Calculated properties

Crystal; Space group; Case; Functional; Result; measured
La2Cu3Al5; P4mm; -; DFT (r2SCAN); phonon-limited resistivity at 300 K 19.7 μΩ cm; -
SnBi3Sb6; #160; wavelength: 633, thickness: 10; r2SCAN+rVV10, from the optical spectrum; plasma energy of the free electrons 3.14 eV; -
NbNi2Zn; #225; gap: HSE06; r2SCAN, with independent particles; "thickness for an optical density of 3 at 193 nm 60 nm; film's refractive index n at 193 nm 1.44; film's extinction coefficient k at 193 nm 1.84"; -
Mg3W3Si4O10S6F2; #1; -; r2SCAN+rVV10; bulk modulus 70 GPa; -
Ir4TeSe5; #18; -; r2SCAN+rVV10; theoretical band gap 0.16 eV; -
TaNb2Sn; #131; -; DFT (r2SCAN); magnetic moment 0.00 μB per atom; -
CaAl9Bi2Sb7Te; #160; -; DFT (r2SCAN); density 4.59 g/cm³; -
BeGa2O4; #122; temperature: 300; DFT (r2SCAN); "lattice thermal conductivity along c at 300 K by the Boltzmann equation in r2SCAN 25.58 W/(m K); ratio of the lattice thermal conductivity to the linear expansion at 300 K in r2SCAN 9.35 MW/m"; -
MoNS; #166; orbitals: Mo N S; r2SCAN+rVV10; "share of S p at the top of a free layer's filled states 19 %; share of Mo s at the bottom of a free layer's empty states 3 %; share of Mo d at the bottom of a free layer's empty states 82 %; share of N s at the bottom of a free layer's empty states 0.00 %; share of N p at the bottom of a free layer's empty states 3 %; share of S s at the bottom of a free layer's empty states 0.00 %"; -
Na5VS4; #11; -; hybrid DFT (HSE06); "largest atomic moment 1.70 μB; magnetisation 0.00 T; lead of parallel spins over the best other order -1 meV per magnetic atom"; -
Be2PtS3; #115; -; Boltzmann equation in r2SCAN; "share of the lattice thermal conductivity that is tunnelling between modes at 300 K by the Boltzmann equation in r2SCAN 0.52 %; ratio of the best direction's lattice thermal conductivity to the worst's at 300 K by the Boltzmann equation in r2SCAN 7.01; lattice thermal conductivity in its worst direction at 300 K by the Boltzmann equation in r2SCAN 8.59 W/(m K); mean width of the phonons, as a share of their frequency, at 300 K by the Boltzmann equation in r2SCAN 0.30 %; mean lattice thermal conductivity in r2SCAN at 300 K 43.0 W/(m K)"; -
HfBeGe; P63/mmc; (10-11) surface; DFT (r2SCAN); surface energy 2.00 J/m²; -
Zr3C2Bi; #194; -; DFT (r2SCAN); magnetic moment 0.00 μB per atom; -
Hg2BeTe3; Cc; temperature: 300; r2SCAN+rVV10; lattice thermal conductivity along c at 300 K by the Boltzmann equation in r2SCAN 0.74 W/(m K); -
Zr2MoN2; P4/nmm; spin-orbit: if heavy; DFT (r2SCAN); "phonon-limited resistivity at 300 K along the best direction 13.41 μΩ cm; ratio of the highest to the lowest resistivity by direction 14.91; phonon-limited resistivity at 77 K by Ziman's formula in r2SCAN, with any correction for spin-orbit coupling 1.80 μΩ cm; rise of the phonon-limited resistivity with temperature at 300 K in r2SCAN, with any correction for spin-orbit coupling 0.426 % per K; Drude lifetime of the electrons at 300 K in r2SCAN, with any correction for spin-orbit coupling 8.4 fs; plasma energy in r2SCAN, with any correction for spin-orbit coupling 5.48 eV"; -
TaSb3O8; #2; (100) slab; r2SCAN+rVV10; ionization energy 5.23 eV; -
MnPdO4; #18; -; hybrid DFT (HSE06); volume 9.6 Å³ per atom; -
CrTaO4 (chromium tantalate); #13; -; r2SCAN+U; "shear modulus 101 GPa; Young's modulus 263 GPa"; CrTaO4 (alloy, P42/mnm): shear modulus 107 GPa, Young's modulus 268 GPa
NaSrP; P-62m; -; DD-RSH-CAM with spin-orbit coupling; theoretical excess of the least direct gap over the band gap by DD-RSH-CAM 0.00 eV; -
Cs2MgCl4; #62; -; DFT (r2SCAN); electronic permittivity by r2SCAN 2.39; -
Ca3Ag4I10; #2; -; DFT (r2SCAN); formation energy -1.11 eV per atom; -
TaWB2; #26; -; DFT (r2SCAN); "shear modulus 202 GPa; Young's modulus 502 GPa"; -
SrHg3Ti4O12; #148; (11-20) slab; DFT (r2SCAN); surface energy 1.14 J/m²; -
Cs2Tl2PtSn2Te9; #69; -; r2SCAN+rVV10; magnetic moment 0.00 μB per atom; -
HgVO3; #2; carriers: holes; HSE06 with spin-orbit coupling where it matters, averaged at 300 K, over all directions; mean hole mass in HSE06 0.95 mₑ; -
B2 HfRu; Pm-3m; -; DFT (r2SCAN); bulk modulus 209 GPa; -
ScTaO4; I-4m2; temperature: 300, mass of: Ta, mass: 121.8; Boltzmann equation in r2SCAN, with Ta's mass set to 121.8; "share of the lattice thermal conductivity that is tunnelling between modes at 300 K by the Boltzmann equation in r2SCAN, with one element's mass changed 2.47 %; share of the heat-carrying phonons' scattering that is by four-phonon collisions at 300 K by the Boltzmann equation in r2SCAN, with one element's mass changed 8.6 %; free path beyond which half of the heat is carried at 300 K by the Boltzmann equation in r2SCAN, with one element's mass changed 29.0 nm; lattice thermal conductivity along a at 300 K by the Boltzmann equation in r2SCAN, with one element's mass changed 16.29 W/(m K); lattice thermal conductivity along b at 300 K by the Boltzmann equation in r2SCAN, with one element's mass changed 16.29 W/(m K); lattice thermal conductivity along c at 300 K by the Boltzmann equation in r2SCAN, with one element's mass changed 5.14 W/(m K)"; -
MnSiB; #107; (110) slab, spin polarisation off; DFT (r2SCAN); surface energy 2.46 J/m²; -
HfMoTe2Se2; #164; temperature: 300, bands: hse06; derived from Boltzmann transport at a constant relaxation time (r2SCAN's bands fitted to HSE06's, with spin-orbit coupling), and from Boltzmann transport with scattering in proportion to the density of states (r2SCAN's bands fitted to HSE06's, with spin-orbit coupling); Seebeck coefficient without doping at 300 K on which both models agree -88 μV/K; -
Sc2TaB6; #191; -; DFT (r2SCAN); formation energy -0.96 eV per atom; -
BaSr6PbBe4Ti7O26; Cm; -; DFT (r2SCAN); volume 11.6 Å³ per atom; -
Cs4KBaNi6O12; #2; -; r2SCAN+U; formation energy -1.36 eV per atom; -